Simulation summary

w-BN (space group P63mc), -1% uniaxial strain along [1-100] by LDA => average Poisson strain 0.100 %
YCrO3 (space group Pnma), +1% biaxial strain in the (100) plane by PBEsol (remark: not the ground state) => largest atomic spin magnetic moment 2.993 μ_B; vs experiment: unstrained YCrO3 (Pnma): ordered moment = 2.96 μB (for Cr, 4.2 K)
Ca$_{6}$SnBiN$_{2}$ (space group Fm$\bar{3}$m, #225) by PET-OMat-S (machine-learned potential) => longitudinal wave velocity of the polycrystalline aggregate 5.169 km s⁻¹, transverse wave speed c$_{T}$ in a polycrystalline solid 3.178 km s⁻¹, elastic-constant Debye temperature T$_{D}$ 363.8 K
ScAlN2 (space group P3m1) by PBE => lowest ω$_{opt}$(Γ) (< 0 if imaginary) 113.7 cm-1, ⟨ε$_{∞}$⟩ 5.795, isotropically averaged refractive index n(λ → ∞) 2.407, optical anisotropy Δn (n$_{e}$ − n$_{o}$) -0.007
Sb$_{2}$SeTe$_{2}$, nanosheet, uniaxial Δa/a$_{0}$ = +0.5%, with a the shortest lattice vector by PBEsol (remark: doubtful) => electron affinity χ 4.7 eV
Sr$_{3}$Ti$_{2}$SnO$_{9}$ (space group P4/mmm, #123), -2.4% strain along the [001] axis, no transverse cell relaxation by MACE-MPA-0 (machine-learned potential) => E$_{strain}$ 7.620 meV per atom, uniaxial stress σ (positive in tension) -8.320 GPa
NbTeF2 (space group P4/mmm), +3.6% biaxial strain in the (001) plane by MACE-MPA-0 (machine-learned potential) => E$_{strain}$ 34.89 meV per atom, mean in-plane stress σ$_{∥}$ (positive = tensile) 6.170 GPa
Gd12Ni6In (space group Im-3) by PBE+U => unit cell dimension a 9.852 angstrom; vs experiment: a = 9.743 Å
Zn$_{3}$InGaO$_{6}$ (space group R3m, #160), [1$\bar{1}$00] axis strained uniaxially by +3.6% by PET-OMat-S+D3(BJ) (machine-learned potential) => E$_{strain}$ 6.634 meV per atom, uniaxial stress σ (positive in tension) 4.997 GPa
Ta$_{2}$Zr$_{2}$C$_{3}$Si (space group R3m, #160) by PBE => cell volume per atom 14 Å^3/atom
L12 Pt3Pb (space group Pm-3m) by PBEsol => lowest ω$_{opt}$(Γ) (< 0 if imaginary) 84.92 cm-1
cubic magnesium germanide by PBE => cell volume per atom 22 Å^3/atom
TaMo$_{3}$ (space group P2/m, #10) by PBE => computed energy gap 0.0 eV
MnPdNi2 (space group P4mm) by PBE => cell volume per atom 13 Å^3/atom
BaNi$_{2}$GeAs (space group C2/m, #12), [010] axis strained uniaxially by -2% by PBEsol => largest Ba–ligand distance in the first coordination shell 4.001 angstrom, average Poisson strain 0.779 %
ordered In$_{0.4}$Ga$_{0.6}$As (space group R3m, #160), biaxially strained by -2% in the (0001) plane by PET-OMat-S (machine-learned potential) => E$_{strain}$ 7.981 meV per atom, mean in-plane stress σ$_{∥}$ (positive = tensile) -2.497 GPa
CsCu2Br3 (space group Cmcm), -3.6% biaxial strain in the (001) plane by r2SCAN (remark: doubtful: it relaxed to a cell whose proportions differ from the given one's by over 8%) => cell volume per atom 30 Å^3/atom; vs experiment: unstrained CsCu2Br3 (Cmcm): volume = 29.52 Å³/atom (diffraction)
SnZnTe$_{2}$ (space group Pmn2$_{1}$, #31) by PBE => directionally averaged hole effective mass (harmonic mean) 0.365 m0
ordered Hf$_{0.75}$Zr$_{0.25}$N (space group Cmmm, #65) by PET-MAD-S 1.6 (machine-learned potential) => incompressibility 223 GPa
Cd3HgTe4 (space group P-43m), -1% biaxial strain in the (001) plane by BLYP => E$_{strain}$ 0.722 meV per atom, mean in-plane stress σ$_{∥}$ (positive = tensile) -0.316 GPa
InAlO$_{3}$ (space group I4/mcm, #140) by PBE => formation enthalpy -2.1 eV atom⁻¹
Bi$_{3}$SbTe$_{6}$ (space group R3m, #160), (0001)-plane biaxial strain: +2%, cell clamped out of plane by PBE+D3(BJ) => E$_{strain}$ 7.444 meV per atom, mean in-plane stress σ$_{∥}$ (positive = tensile) 1.734 GPa
ordered W$_{0.5}$Mo$_{0.5}$ (space group Cmmm, #65) by PBE => cell volume per atom 16 Å^3/atom
Sn (tin) (space group Fm$\bar{3}$m, #225), [111] axis strained uniaxially by -1.2% by LDA (remark: doubtful: the k-mesh, or the interpolation on it, may be too coarse) => E$_{strain}$ -0.807 meV per atom, uniaxial stress σ (positive in tension) 0.678 GPa